Simulation summary

At the DFT-HSE06 level, MnV2S3 (space group Immm) shows a calculated band gap of 2.75 eV.
According to r²SCAN+U, Ba5 Mn5 O48 S12 Tl2 (space group P2) has an enthalpy of formation of -2.05 eV atom⁻¹.
At the r²SCAN+rVV10 level, the (0001) facet of In2 Sb1 Se2 (space group R-3m) shows an IP of 5.06 eV.
According to DFT-r2SCAN, Mg2AlGe2P5 (space group P21) has a bulk modulus B0 of 75 GPa.
At the DFT-r2SCAN level, Mg1 Pt3 (space group P63/mmc) shows a shear modulus of elasticity of 74 GPa and a Young modulus of 197 GPa.
According to DFT-r2SCAN, V_N (q = 0) in Ca1 Hf1 N2 (space group P63/mmc) has a total magnetic moment change ΔM upon vacancy formation of 0.00 μ_B.
According to DFT-r2SCAN, the (101) facet of As4 Cu6 Mg2 Na4 S12 Se1 (space group I-42m) (remark: may be polar) has an E_surf of 0.38 J m⁻².
According to r²SCAN+rVV10, Hf2 Mg3 Sc6 Te16 (space group P-3m1) has a magnetic moment per atom of 0.00 μ_B/atom.
At the DFT-r2SCAN level, Pd2 Sb1 Sc1 (space group Fm-3m) shows a ρ of 8.90 g/cc, an E_coh of 4.54 eV atom⁻¹ and a density of states at the Fermi level of 0.324 per eV per atom.
At the DFT-PBEsol level, Hf2SnN MAX phase shows a volume per atom of 16.3 Å³ per atom.
According to DFT-r2SCAN, V2Pd (space group Fmmm) has a volume per atom of 13.8 Å³ per atom.
At the DFT-r2SCAN level, K4 S21 Sc14 (space group C2/m) shows a magnetic moment per atom of 0.00 μ_B/atom.
At the DFT-r2SCAN level, Ca4Pt3 (space group I-43d) shows a magnetic moment per atom of 0.00 μ_B/atom.
At the a hybrid's calculation of manganese's light (HSE06 ΔSCF on r²SCAN+U's structure, scaled to measurement) level, Ca3Mg5F16 (space group P2/c) shows an emission energy Eem of Mn²⁺ of 2.31 eV.
At the DFT-r2SCAN level, H1 Ti3 (space group R-3m) shows a bulk modulus B0 of 121 GPa.
At the DFT-r2SCAN level, TiAg2Al5 (space group Pmma) shows a shear modulus of elasticity of 51 GPa and a Young modulus of 132 GPa.
According to a hydrogen-like model (on r²SCAN's band mass), K_Ba in Ba2 Ir1 Nb1 O6 (space group Fm-3m) (remark: a hydrogen-like estimate) has an EA − EV of the dopant of 0.07 eV and an ionization energy of the deepest defect level, measured from the nearer band edge of 0.07 eV.
According to DFT-r2SCAN, Cu15O8 (space group R-3m) has a bulk modulus B0 of 80 GPa.
At the r²SCAN+rVV10 level, Ag1 F1 Sr1 Te1 (space group P4/nmm) shows a volume per atom of 22.3 Å³ per atom.
According to derived from HSE06, and from the study of doping limits (r²SCAN+rVV10, against HSE06's band edges), Ge2 Li8 Se7 Te1 (space group P21/m) has an energy difference between the n-type and p-type doping limits of 0.79 eV.
According to DFT-r2SCAN, Cd1 Cu3 In3 Mg1 S16 Si4 (space group P-4) has an enthalpy of formation of -0.78 eV atom⁻¹.
According to DFT-HSE06, Ba3 Se1 Si3 Sn1 (space group Cc) has a calculated band gap of 0.99 eV.
At the DFT-HSE06 level, Cu1 In1 Mg2 Te4 (space group I-42m) shows a calculated band gap of 1.76 eV.
At the DFT-r2SCAN level, Li2 Se12 Ta7 (space group P-31m) shows a bulk modulus B0 of 73 GPa.